Calculated properties

[PBEsol] fluorite-type lutetium dihydride: crystal density = 9.611 g/cc, mean NN distance = 2.149 angstrom, unit cell dimension a = 4.964 angstrom, mean distance d_avg of the 8 nearest atoms from the Lu site = 2.149 angstrom; vs expt.: density 9.22 g/cm³ (fluorite), a = 5.033 Å (fluorite type)
[PBEsol] La1 Pb1 Sn2 (space group P4/mmm, no. 123): crystal density = 8.846 g/cc, mean NN distance = 3.382 angstrom, unit cell dimension a = 4.783 angstrom, c-axis length = 4.789 angstrom, average distance from Pb to its 12 nearest neighbors = 3.383 angstrom, average distance from Sn to its 12 nearest neighbors = 3.383 angstrom
[PBEsol] Ag1 Cu1 Ir1 Ru1 (space group P4mm, no. 99): crystal density = 13.87 g/cc, mean NN distance = 2.621 angstrom, unit cell dimension a = 2.725 angstrom, c-axis length = 7.491 angstrom, mean distance d_avg of the 8 nearest atoms from the Ag site = 2.703 angstrom
[PBEsol] Ru1 Ta1 Ti1 W1 (space group F-43m, no. 216): crystal density = 13.96 g/cc, mean NN distance = 2.707 angstrom, unit cell dimension a = 6.253 angstrom, mean distance d_avg of the 8 nearest atoms from the Ti site = 2.707 angstrom
[PBEsol] Ge1 Mo1 (space group P-6m2, no. 187): crystal density = 9.016 g/cc, mean NN distance = 2.556 angstrom, unit cell dimension a = 3.168 angstrom, c-axis length = 3.572 angstrom, mean distance d_avg of the 6 nearest atoms from the Ge site = 2.556 angstrom
[PBEsol] Ca1 Ge2 Ni2 (space group I4/mmm, no. 139): crystal density = 6.241 g/cc, mean NN distance = 2.494 angstrom, unit cell dimension a = 4.035 angstrom, c-axis length = 9.895 angstrom, mean distance d_avg of the 5 nearest atoms from the Ge site = 2.387 angstrom
[PBEsol] B1 scandium monoselenide: crystal density = 5.225 g/cc, mean NN distance = 2.700 angstrom, unit cell dimension a = 5.401 angstrom, mean distance d_avg of the 6 nearest atoms from the Sc site = 2.700 angstrom; vs expt.: a = 5.398 Å (NaCl type, 298 K)
[r2SCAN] Ag1 Cu1 I2 (space group I4/mcm, no. 140): crystal density = 6.509 g/cc, mean NN distance = 2.964 angstrom, unit cell dimension a = 7.697 angstrom, c-axis length = 7.324 angstrom, mean distance d_avg of the 14 nearest atoms from the Cu site = 3.523 angstrom
[PBEsol] Ca1 S2 Sr1 (space group P4/mmm, no. 123): crystal density = 3.226 g/cc, mean NN distance = 2.911 angstrom, average distance from Ca to its 6 nearest neighbors = 2.912 angstrom, average distance from Sr to its 6 nearest neighbors = 2.912 angstrom
[r2SCAN] B2 Nb1 Ta1 (space group P-6m2, no. 187): crystal density = 8.391 g/cc, mean NN distance = 2.224 angstrom, unit cell dimension a = 3.851 angstrom, c-axis length = 4.552 angstrom, mean distance d_avg of the 5 nearest atoms from the B site = 2.245 angstrom
[PBEsol] rock-salt HfN (space group Fm-3m), +3% uniaxial strain along [001]: crystal density = 13.72 g/cc, mean NN distance = 2.241 angstrom, shortest center-to-vertex distance in the N coordination polyhedron = 2.241 angstrom, longest N–X distance (X = first-shell neighbor) = 2.318 angstrom, ⟨ε_⊥⟩ = -0.421 %; vs expt.: unstrained HfN (cubic, Fm-3m): density 13.8 g/cm³ (298 K)
[PBEsol] Li (lithium) (space group Im-3m, no. 229), -1.6% biaxial strain parallel to (001): crystal density = 0.570 g/cc, mean NN distance = 2.975 angstrom, shortest center-to-vertex distance in the Li coordination polyhedron = 2.975 angstrom, longest Li–X distance (X = first-shell neighbor) = 2.975 angstrom, lattice strain perpendicular to the (001) planes = 3.182 %; vs expt.: unstrained Li (bc cubic, Im-3m): density 0.534 g/cm³ (293 K)
[PBEsol] Al1 Ir1 Ni1 Ta1 (space group P4mm, no. 99): crystal density = 13.91 g/cc, mean NN distance = 2.556 angstrom, unit cell dimension a = 2.854 angstrom, c-axis length = 6.725 angstrom, mean distance d_avg of the 14 nearest atoms from the Ir site = 2.822 angstrom
[PBEsol] TiWN (space group P3m1): crystal density = 11.41 g/cc, mean NN distance = 2.073 angstrom, unit cell dimension a = 2.979 angstrom, c-axis length = 4.652 angstrom, mean distance d_avg of the 6 nearest atoms from the N site = 2.081 angstrom
[r2SCAN] alpha-sodium azide: crystal density = 1.957 g/cc, mean NN distance = 1.493 angstrom, unit cell dimension a = 6.085 angstrom, length of lattice vector b = 3.629 angstrom, c-axis length = 5.176 angstrom, cell angle beta (conventional cell) = 105.1 deg; vs expt.: a = 6.211, b = 3.658, c = 5.323 Å (on the paper's own axes); NaN3 (F5_1, trigonal, R-3m): density 1.846 g/cm³
[PBEsol] YLuV2O8 (space group I-4m2): crystal density = 5.288 g/cc, mean NN distance = 1.802 angstrom, unit cell dimension a = 7.063 angstrom, c-axis length = 6.217 angstrom, average distance from Lu to its 8 nearest neighbors = 2.326 angstrom, average distance from Y to its 8 nearest neighbors = 2.345 angstrom
[PBEsol] Al2 As2 In1 P1 (space group I-4m2, no. 119): crystal density = 4.093 g/cc, mean NN distance = 2.457 angstrom, unit cell dimension a = 4.059 angstrom, c-axis length = 17.21 angstrom, mean distance d_avg of the 4 nearest atoms from the P site = 2.411 angstrom
[r2SCAN] vacancy-ordered double perovskite cesium hexachloroplumbate(IV) (space group Fm-3m, no. 225): crystal density = 3.884 g/cc, mean NN distance = 2.811 angstrom, unit cell dimension a = 10.54 angstrom, mean distance d_avg of the 6 nearest atoms from the Pb site = 2.548 angstrom; vs expt.: a = 10.44 Å (K2PtCl6 type (J1_1))
[PBEsol] B2 MgTl (space group Pm-3m, no. 221): crystal density = 8.000 g/cc, mean NN distance = 3.136 angstrom, unit cell dimension a = 3.621 angstrom, mean distance d_avg of the 8 nearest atoms from the Tl site = 3.136 angstrom; vs expt.: a = 3.63 Å (CsCl type)
[PBEsol] Cd2 S3 Zn1 (space group I-4m2, no. 119): crystal density = 4.686 g/cc, mean NN distance = 2.431 angstrom, unit cell dimension a = 3.990 angstrom, c-axis length = 17.20 angstrom, mean distance d_avg of the 4 nearest atoms from the S site = 2.459 angstrom
[r2SCAN] Au2 Pd1 Sn1 (space group P-6m2, no. 187): crystal density = 12.38 g/cc, mean NN distance = 2.755 angstrom, unit cell dimension a = 4.139 angstrom, mean distance d_avg of the 6 nearest atoms from the Pd site = 2.755 angstrom
[PBEsol] Hf1 N2 Zr1 (space group P4/mmm, no. 123): crystal density = 10.68 g/cc, mean NN distance = 2.262 angstrom, average distance from Zr to its 6 nearest neighbors = 2.262 angstrom, average distance from Hf to its 6 nearest neighbors = 2.262 angstrom
[PBEsol] B2 YAu (space group Pm-3m): crystal density = 10.64 g/cc, mean NN distance = 3.072 angstrom, unit cell dimension a = 3.547 angstrom, mean distance d_avg of the 8 nearest atoms from the Y site = 3.072 angstrom; vs expt.: a = 3.559 Å (CsCl type, 298 K)
[r2SCAN] NbC2 (niobium dicarbide) (space group P6/mmm, no. 191): crystal density = 7.132 g/cc, mean NN distance = 2.030 angstrom, unit cell dimension a = 3.193 angstrom, c-axis length = 3.083 angstrom, mean distance d_avg of the 3 nearest atoms from the C site = 1.843 angstrom